DFT results

[r2SCAN] Ag5TeO6 (space group #12): volume = 13.6 Å³ per atom
[r2SCAN] CaReO4Cl (space group #12): volume = 20.8 Å³ per atom
[r2SCAN] Mg4In (space group #74): volume = 22.5 Å³ per atom
[r2SCAN] ZrRhSi3 (space group #65): volume = 16.3 Å³ per atom
[r2SCAN] BaGa (space group #2): volume = 33.5 Å³ per atom
[r2SCAN] Ti (space group #63): volume = 17.2 Å³ per atom; vs experimental value: Ti (P63/mmc): volume = 17.66 Å³/atom (diffraction)
[r2SCAN+U] PbFe2(P2O7)2 (space group #2): volume = 12.4 Å³ per atom; vs experimental value: volume = 12.16 Å³/atom (298 K, diffraction)
[r2SCAN+rVV10] C4H12AlLi (space group #14): volume = 9.1 Å³ per atom; vs experimental value: volume = 9.75 Å³/atom (100 K, diffraction)
[r2SCAN+U] W2O5 (space group #10): volume = 13.4 Å³ per atom
[r2SCAN] Fe2MnAl (space group #107): volume = 12.7 Å³ per atom
[r2SCAN] TiNb3In (space group C2/m): volume = 18.5 Å³ per atom
[r2SCAN] Ho2Pd2In (space group #127): volume = 21.4 Å³ per atom